formula	space group	system	functional	remark	result	observed
RuCu3Ni2	P3m1, no. 156	-	LAK	-	electronic density of states near the Fermi level (within about 0.2 eV) 0.599 states/eV per atom; spin polarization P close to the Fermi level -34.00 %; highest spin magnetic moment among all atomic sites 1.116 μ_B	-
MgBeZn4Se6	P3m1	-	DFT (r2SCAN)	-	ΔEf -0.93 eV per atom	-
Cu3AgBr4Cl4	C2/m, no. 12	-	HSE06+D3(BJ)	doubtful	ΔEf -0.58 eV per atom	-
ZrGeO4	Cmmm, no. 65	+1.5% biaxial strain in the (001) plane	hybrid DFT (HSE06)	-	cell length a 6.602 Å; cell parameter along the b axis 6.764 Å; unit cell dimension c 3.031 Å; density 5.590 g/cm^3; nearest-neighbor distance averaged over all atoms 1.948 Å; shortest O nearest-neighbour distance 1.909 Å	-
InGaN2	R3m, no. 160	-1% biaxial strain in the (0001) plane	PBEsol+D3(BJ)	-	calculated minimum vertical band gap 0.267 eV	In0.5Ga0.5N (alloy, wurtzite, P63mc): band gap = 1.75 eV (film, 295 K, optical absorption)
In6GaP3As4	R3m, no. 160	-	DFT (PBEsol)	-	calculated band gap Eg 0.00 eV	-
MgZn3Se2STe	Pm, no. 6	-	rMS-RPBEl	-	average volume per atom 24.8 A^3/atom	-
Zr2Mo2CN	P2/m	-	DFT (PBEsol)	-	ΔEf -0.71 eV per atom	-